Computed values

Crystal; Space group; Case; Functional; Result; experiment
Nb6OsPt; Pm-3; (211) surface; r²SCAN; electron work function 3.97 eV; -
Na₂ZnSiO₄; Pc; -; TASK; calculated smallest vertical gap minus fundamental gap at the TASK level 0.18 eV; -
Bi₄Sb₂Se₃; P3̄m1; -; the study of doping limits (r2SCAN+rVV10, against HSE06's band edges); "n-type Fermi-level limit below EC 0.32 eV; p-type Fermi-level pinning energy above the valence-band maximum 0.64 eV"; -
Ba3In2O5F2; I4/mmm; -; r2SCAN, without spin-orbit coupling, at 300 K; "conduction-band density of states effective mass 0.41 m_e; DOS effective mass md* for holes 2.52 m_e"; -
kotulskite (PdTe); -; -; GGA-PBEsol; "theoretical density 9.24 g/cm³; energy relative to competing phases 2 meV atom⁻¹; Fermi-level density of states 0.52 per eV per atom"; density = 9.18 g/cm³ (kotulskite, nickeline type)
Zr3Tc2In; P-3m1; -; r2SCAN+rVV10; cell volume per atom 18.9 A^3/atom; -
cubic Lu₂O₃; -; -; SCAN; cell volume per atom 13.9 A^3/atom; volume = 14.04 Å³/atom (diffraction)
Ba15VP48; P1; -; r2SCAN+rVV10; compression modulus 45 GPa; -
AgFeMo2O8; P2/c; -; r2SCAN+rVV10; "theoretical density 5.74 g/cm³; energy relative to competing phases -15 meV atom⁻¹; E_coh 5.39 eV per atom"; -
In₈W(PF₆)₇F₆ (111̄) surface; P1̄; -; r²SCAN; surface formation energy 0.09 J/m^2; -
CaSb₂Se₂F₄; I4/mmm; -; HSE; calculated bandgap energy 1.68 eV; -
Sr₃Al₂P₄; C2/c; -; DD-r2SCANH with spin-orbit coupling; calculated bandgap energy 2.27 eV; -